Simulation summary

Cs₂MgSnTe₄ [I4̄2m, tetragonal] by PET-MAD-S 1.6 (machine-learned potential) (remark: without LO-TO splitting) => highest optical phonon frequency at Γ 251 1/cm
Hf₂VS₂Se₄ [P3m1, trigonal] by rev-vdW-DF2 => N(E) within ~0.2 eV of EF 0.307 states/eV per atom, spin polarization near EF 76.25 %, largest atomic spin magnetic moment 1.218 μ_B
CuAl2-type FeGe₂, uniaxial [100] strain of +1% by r2SCAN => spin polarization near EF -7.87 %, largest atomic spin magnetic moment 2.020 μ_B, energy relative to the unstrained structure 0.980 meV/atom, σ (uniaxial, tension positive) 2.287 GPa [expt.: unstrained FeGe2 (tetragonal Al2Cu type, I4/mcm): ordered moment 1.2 μB (for Fe)]
Fe₂Rh₅Pt [I4/mmm, tetragonal] by PBEsol+DMFT => largest long-lived d-shell local moment in the paramagnetic state 2.641 μ_B, maximum equal-time d-shell moment 2.885 μ_B
NbRuCo4 [F-43m] by PBEsol => lowest optical phonon frequency at Γ (imaginary shown as negative) 103.5 1/cm
MgTa₃Fe₈ [R3m, rhombohedral] by r2SCAN => volume 13.4 Å³ per atom
SrBiO₃ [C2/m, monoclinic] by LDA => volume 15.4 Å³ per atom [expt.: SrBiO3 (P21/c): volume 15.38 Å³/atom (diffraction)]
PdS₆Br₂ [P1̄, triclinic] by rev-vdW-DF2 (remark: doubtful) => lattice parameter a 4.265 angstrom
CdV₂S₆ [C2/m, monoclinic] by r2SCAN+D3(BJ) => theoretical energy band gap 0.00 eV
HfZrNbN₂ [R3m, rhombohedral] by r2SCAN => volume 13.5 Å³ per atom
InAlN₂ [Pmc2₁, orthorhombic] by r2SCAN => compression modulus 173 GPa
BaPbGe₂O₆ [Fm3̄m, cubic] by M06-2X => theoretical energy band gap 4.88 eV
SnGeSSe₃ [P2₁/m, monoclinic] by HSE06+D3 => lattice parameter a 6.301 angstrom, lattice parameter b 3.658 angstrom, unit-cell parameter c 12.63 angstrom, mass density 5.252 g/cm^3, mean NN distance 2.528 angstrom, angle between the a and c axes of the conventional cell 90.11 deg
AlB₂ [P6/mmm, hexagonal], uniaxial [112̄0] strain of +1% by optB86b-vdW => N(E) within ~0.2 eV of EF 0.125 states/eV per atom, energy relative to the unstrained structure 1.419 meV/atom, σ (uniaxial, tension positive) 5.297 GPa
TiCo₂Al [P4/mmm, tetragonal] by PBEsol => ΔEf -0.59 eV/atom [expt.: TiCo2Al (Fm-3m): formation enthalpy -220 kJ/mol, or -0.57 eV/atom (powder, 298 K, high-temperature direct synthesis calorimetry)]
Nb₂MnFeIr₂Al₂ [P4̄m2, tetragonal] by PBEsol => G_Hill 98.50 GPa, VRH-averaged elastic modulus E 259.4 GPa, single-crystal elastic constant C11 376.2 GPa, single-crystal elastic constant C12 148.7 GPa, single-crystal elastic constant C13 182.9 GPa, single-crystal elastic constant C33 341.2 GPa